| Compound | Space group | System | Method | Remark | Result | lab value |
|---|---|---|---|---|---|---|
| SiHF3 | Cmc21 | at 3 GPa | SevenNet-0+D3(BJ) (machine-learned potential) | without LO-TO splitting | highest Γ-point phonon frequency 2599 cm-1 | - |
| Au5Ti | Cmmm | at a pressure of 5 GPa | CHGNet 0.3.0 (machine-learned potential) | - | min. optical phonon freq. at Γ (imag. as negative) 42.42 cm-1 | - |
| SrCO3 | Imm2 | - | WC | - | average volume per atom 13.5 Å3/atom | SrCO3 (Pnma): volume 12.95 Å³/atom (diffraction) |
| Cd2CaK2Te4 | C2/m | - | HSE06 | - | calculated direct gap Eg,dir 2.103 eV | - |
| Cd2Hg3S3Se2 | Imm2 | -2.4% biaxial strain in the (001) plane | PET-OMat-S (machine-learned potential) | - | average volume per atom 27.7 Å3/atom | - |
| AlCa2AsO6 | Fm-3m | - | r²SCAN | without LO-TO splitting | highest Γ-point phonon frequency 887 cm-1 | - |
| Th3P4-type Zr3N4 | - | biaxially strained by +0.5% in the (110) plane | PBEsol | - | min. optical phonon freq. at Γ (imag. as negative) 136.3 cm-1 | - |
| HfZrNbTe6 | P3m1 | - | r2SCAN+rVV10 | - | crystallographic density Dx 7.067 g/cm³; average nearest-neighbour interatomic distance 2.862 Å; cell length a 3.882 Å; c 20.31 Å; Nb-site bond length averaged over the 6 nearest neighbours 2.836 Å | - |
| InAuPd4 | C2/m | at a pressure of 6 GPa | HSE06 | - | average volume per atom 15.5 Å3/atom | - |
| Al4CuAg | P4/mmm | - | PBEsol | - | formation enthalpy -0.11 eV atom⁻¹ | - |
| hcp Fe | P63/mmc | - | EAM (force field) | - | highest phonon frequency at q = 0 for the cell used in the calculation 250.6 cm-1 | - |
| NiRuMo2 | P4/mmm | - | PBEsol | - | compression modulus 286 GPa | - |
| CuHg2GaTe4 | I-42m | - | PET-OMat-S (machine-learned potential) | - | elastic stiffness c44 24.38 GPa; Hill-averaged Poisson ratio 0.312; polycrystalline longitudinal sound velocity 3.027 km s⁻¹; polycrystalline transverse sound velocity 1.583 km s⁻¹; Debye temperature derived from elastic moduli 165.5 K | - |
| In2NiS4 | C2/m | - | BEEF-vdW | - | hole effective mass (harmonic mean over directions) 1.245 m_0; largest single-site spin moment (m_max) 1.234 Bohr magnetons | - |
| BiSbTe5 | Cm | uniaxial [010] strain of -2% | GW (G0W0@PBEsol) | - | calculated direct gap Eg,dir 0.911 eV | - |
| NbCa5O6 | C2/m | - | HISS | doubtful: a missing or small moment may come from starting with too little spin, or none | N(E) within ~0.4 eV of EF 0.189 states/eV per atom | - |